Computed values

ordered PdGe0.5Si0.5 in P21/m by rSCAN -> DOS within ~0.2 eV of E_F 0.278 states/eV per atom
Ge2Sb2S5 in Cm, +1.6% uniaxial strain along [001] by r2SCAN (remark: doubtful: the cells may differ in a second way, such as a distortion that only some of them made, so their differences needn't come from the stated change) -> cell volume per atom 24 A^3/atom
rock-salt KCl in Fm-3m by LDA -> calculated VBM–CBM gap 4.7 eV; vs measured: band gap = 8.7 eV
ordered Si0.5Ge0.5 in Pm, +1.6% uniaxial strain along [010] by optB86b-vdW (remark: doubtful: the gap is so narrow that the bands may be crossed or inverted) -> calculated VBM–CBM gap 0.1 eV; vs measured: Si0.5Ge0.5 (alloy, amorphous): optical gap = 1.45 eV (film, hydrogenated a-Si,Ge:H, about 50 at.% Ge, glow discharge, Tauc plot)
FeZnSSe in Cm, +0.8% biaxial strain in the (001) plane by CHGNet 0.3.0 (machine-learned potential) (remark: doubtful) -> cell volume per atom 22 A^3/atom
Sc2GaN3 in Immm, on the lattice of Sc2InN3 by PBE -> calculated VBM–CBM gap 0.9 eV
TaGeC2 in P3m1, P3m1 order with 25% unlike pairs by LDA -> theoretical density 9.085 g/cm³, mean nearest-neighbor separation 1.997 Å, lattice constant a 3.261 Å, lattice parameter c 22.04 Å
antiperovskite Li3OCl by LDA -> lowest ω_opt(Γ) (< 0 if imaginary) 158.4 cm-1
intermetallic IrCu2Al3 in Cmmm, +1.2% biaxial strain in the (001) plane by r2SCAN -> d_max from Al to its first coordination shell 3.021 Å, strain perpendicular to the (001) plane -1.394 %
NiSbSe4 in P2/m by PBEsol -> formation enthalpy -0.2 eV per atom
ordered In0.25Ga0.75P0.75Sb0.25 in Pmm2, +2.4% uniaxial strain along [100] by GFN1-xTB (tight binding) -> energy relative to the unstrained structure 3.625 meV/atom, σ (uniaxial, tension positive) 1.965 GPa
barium tin sulfide (Ba3SnS5) in I4/mcm, +2% biaxial strain in the (001) plane by PBEsol -> directionally averaged hole effective mass (harmonic mean) 0.718 m₀, energy relative to the unstrained structure 3.328 meV/atom, average in-plane stress (tensile positive) 0.965 GPa
HfTaO4 in P21/c by TPSS (remark: doubtful) -> DOS within ~0.4 eV of E_F 0.464 states/eV per atom
Ge2Si in I-4m2 by PBE -> cell volume per atom 23 A^3/atom
ordered Ge0.1Sn0.9 in R3m by MACE-MPA-0 (machine-learned potential) -> C44 9.68 GPa
L10 PtFe in P4/mmm by PBEsol -> DOS within ~0.4 eV of E_F 1.147 states/eV per atom, maximum local spin moment 2.946 μ_B; vs measured: ordered moment = 2.8 μB (for Fe, by neutron diffraction, on a bulk sample)
zirconium tantalum nitride (Zr2Ta3N5) in R-3m by PET-OMat-S (machine-learned potential) -> cell volume per atom 11 A^3/atom
intermetallic Ti2MnSn in Fm-3m by PET-OMat-S (machine-learned potential) -> C11 87.37 GPa, C12 90.54 GPa, C44 30.78 GPa
indium gallium nitride (InGa5N6) in P3m1 by LDA -> lattice constant a 3.203 Å, lattice parameter c 15.76 Å, theoretical density 6.494 g/cm³, mean nearest-neighbor separation 1.937 Å
HfZrNb2Si4 in Pmmm, at 3 GPa by PBEsol -> d_max from Si to its first coordination shell 3.018 Å, volume change -2.002 %
LuAl2N3 in Immm by MACE-MPA-0 (machine-learned potential) -> lowest ω_opt(Γ) (< 0 if imaginary) -168.1 cm-1
lithium platinum sulfide (LiPt2S3) in R-3m by PBEsol -> cell volume per atom 19 A^3/atom
tantalum zirconium platinum telluride (TaZrPt2Te8) in P2/m by PET-MAD-S 1.6 (machine-learned potential) (remark: doubtful: it relaxed to a cell whose proportions differ from the given one's by over 8%) -> lowest ω_opt(Γ) (< 0 if imaginary) -85.41 cm-1
CsCrP2Se7 in C2, +1% uniaxial strain along [100], other dimensions held by PBE0 -> net magnetic moment μ 0.3 Bohr magnetons per atom
Zr2PtNiGe2 in P-4m2 by r2SCAN -> cell volume per atom 18 A^3/atom
ordered Na2S0.5Se0.5 in P4/mmm, +1% biaxial strain in the (001) plane by LDA (remark: doubtful) -> directionally averaged hole effective mass (harmonic mean) 0.746 m₀
HfSiC2 in R3m by PET-OMAD-S (machine-learned potential) -> formation enthalpy 0.0 eV per atom
VO2(B) in C2/m, +1.6% biaxial strain in the (001) plane by HSEsol -> net magnetic moment μ 0.3 Bohr magnetons per atom
Mg2AgZn in Fm-3m, at 8 GPa by PET-OMAD-S (machine-learned potential) -> lowest ω_opt(Γ) (< 0 if imaginary) 118.5 cm-1
lithium strontium niobium oxide (LiSr3NbO6) in R-3c by SevenNet-l3i5 (machine-learned potential) -> K_0 90 GPa
AlB2N3 in Cm, at 12 GPa by r2SCAN+rVV10 -> cell volume per atom 8 A^3/atom
zirconium titanium nitride (ZrTi2N3) in P-3m1 by PBEsol -> lowest ω_opt(Γ) (< 0 if imaginary) 171.5 cm-1